compound	space group	functional	remark	result	expt.
Cu₂CaS₂	P3̄m1	r²SCAN+rVV10	-	formation energy per atom -1.11 eV atom⁻¹	-
Hg₃Te₂Cl₂	I2₁3	r2SCAN meta-GGA	-	volume per atom 30.2 Å³ per atom	volume = 29.01 Å³/atom (diffraction)
(001) Zr₆Rb₄SbTe₁₁ surface	Pm	r2SCAN meta-GGA	-	surface formation energy 0.25 J m⁻²	-
10^19.9 cm⁻³ Al-doped Si after growth at 960 °C in 10^−3.5 bar of hydrogen followed by an anneal at 400 °C	-	r²SCAN	in holes, at the solubility limit	log₁₀(doping limit/cm⁻³) 19.46	-